Compound  Space group  System  Functional  Remark  Calculated smallest direct gap [eV]  observed
beta-NaFeO2-type InLiS₂  -  -  DFT-LDA  -  1.961  band gap 3.56 eV (298 K)
FeSi-type OsSi  -  +1% (111) biaxial strain  GGA-PBEsol  -  0.536  unstrained OsSi (cubic FeSi type, P213): band gap 0.34 eV (300 K)
M'-type LuO₄Ta  -  ε_[010] = +1.5%, uniaxial  PBE0@PBE  -  7.120  -
InGaO3  R32  -2.25% biaxial strain in the (10-10) plane, other dimensions held  HSE06@PBE  -  3.382  unstrained InGaO3 (β-Ga2O3 type, C2/m): band gap 3.3 eV (approximate)
BaSnTe₂  R3̄m  -  GW (G₀W₀@PBEsol)  -  1.772  -
O₄Sn₃Zn  I4mm  ε_[001] = +1%, uniaxial  HSEsol  doubtful: the k-points may have missed a band edge, or a crossing of bands  2.652  -
GeS₈Sb₄Sn  R3̄m  -  DFT-LDA  -  0.320  -
AlGaO₃  R32  -3.6% (101̄0) biaxial strain  r2SCAN meta-GGA  -  5.316  AlGaO3 (alloy, R-3c): band gap 6.45 eV (film, XPS energy-loss onset)
CaO₆V₂  C2/m  +1% strain along [001], no Poisson relaxation  GGA-PBEsol  -  2.814  -
IIn  Cmcm  -  optB88-vdW  -  1.400  -
AlAs₄Ga₂In  R3m  same cell size and shape as InGa₂AlP₄  PBE0+D3(BJ)  -  1.920  -
Pb7S4Se3  R-3m  R-3m order with 29% unlike pairs  GGA-PBE  -  0.577  -